Simulation summary

orthorhombic GeS in Pnma, sheet, 1 layer
functional: HSE06@PBE
ionization potential: 5.43 eV
experimental value: GeS (orthorhombic layered, Pnma): ionisation energy 5.74 eV (XPS)